Calculated properties

Within MACE-MPA-0 (machine-learned potential), SrLaPt<sub>2</sub>Zn<sub>2</sub> in P-3m1 is found to have an atomic volume of 23.7 A^3/atom.

ordered Mg<sub>0.5</sub>Cd<sub>0.5</sub>GeP<sub>2</sub> in I-4 was studied in optPBE-vdW, where its atomic volume equals 23.0 A^3/atom.

Zr<sub>6</sub>NiGa<sub>2</sub> in P-62m (2 GPa) was studied in PBEsol, where its atomic volume equals 19.0 A^3/atom.

BaSrCaMoO<sub>6</sub> in F-43m was studied in PET-MAD-S 1.6 (machine-learned potential), where its atomic volume equals 14.4 A^3/atom.

GaIn4N5 in I-4m2 was studied in r²SCAN, where its atomic volume equals 14.7 A^3/atom.

Within HISS, Sc<sub>2</sub>AgGa<sub>3</sub> in P3m1 is found to have an atomic volume of 18.4 A^3/atom.

Mg<sub>2</sub>Cd<sub>5</sub>S<sub>7</sub> in R3m was studied in HSE06, where its atomic volume equals 24.7 A^3/atom.

ordered In<sub>0.8</sub>Ga<sub>0.2</sub>P<sub>0.6</sub>As<sub>0.4</sub> in R3m (-1.5% [11-20] uniaxial strain) was studied in r²SCAN, where its atomic volume equals 25.5 A^3/atom.

LuScTe<sub>2</sub>BrCl in Pmm2 (+1.5% (001) biaxial strain) was studied in r2SCAN+rVV10, where its atomic volume equals 31.9 A^3/atom.

CdTiSeO<sub>6</sub> in P312 was studied in B1WC, where its atomic volume equals 11.3 A^3/atom.

Experimentally, unstrained FeSi2 (P4/mmm) has a volume of 12.47 Å³/atom (diffraction). FeSi<sub>2</sub> (iron disilicide) in P4/mmm (-1% [001] uniaxial strain) was studied in HSEsol, where its atomic volume equals 11.7 A^3/atom.

Within r²SCAN, MoSe2 in Pa-3 is found to have an atomic volume of 20.8 A^3/atom.

CrFeCoSn in F-43m was studied in HISS (remark: doubtful), where its atomic volume equals 16.3 A^3/atom.

Within r2SCAN-L, La<sub>2</sub>YC<sub>3</sub>O<sub>9</sub>F<sub>3</sub> in Amm2 is found to have an atomic volume of 11.9 A^3/atom.

Within PET-OMAD-S+D3(BJ) (machine-learned potential), ordered In<sub>0.5</sub>Ga<sub>0.5</sub>YN<sub>2</sub> in R3m (+1.2% [11-20] uniaxial strain) is found to have an atomic volume of 15.4 A^3/atom.

ordered Na<sub>0.5</sub>Li<sub>0.5</sub>Se in P-6m2 was studied in LDA, where its atomic volume equals 21.1 A^3/atom.

La2AgAu in R-3m was studied in r²SCAN, where its atomic volume equals 30.6 A^3/atom.

Cs8AsPI2 in C2/m was studied in LDA, where its atomic volume equals 51.7 A^3/atom.

Experimentally, Ba2Ge (Pnma) has a volume of 38.42 Å³/atom (diffraction). Within PET-OMAD-S (machine-learned potential), Ba<sub>2</sub>Ge in Fm-3m is found to have an atomic volume of 41.4 A^3/atom.

Ag2MnPbSe4 in I-42m was studied in HSE06, where its atomic volume equals 28.2 A^3/atom.

Within r²SCAN, AlPbO3 in P-31m is found to have an atomic volume of 14.9 A^3/atom.

Within r²SCAN, Nb<sub>6</sub>AlSn in Pm-3 is found to have an atomic volume of 18.0 A^3/atom.

SbSeCl in C2/m (+2% (100) biaxial strain) was studied in r2SCAN+D3(BJ), where its atomic volume equals 28.2 A^3/atom.

Within PBEsol, MgGaPO in Pca2<sub>1</sub> is found to have an atomic volume of 15.9 A^3/atom.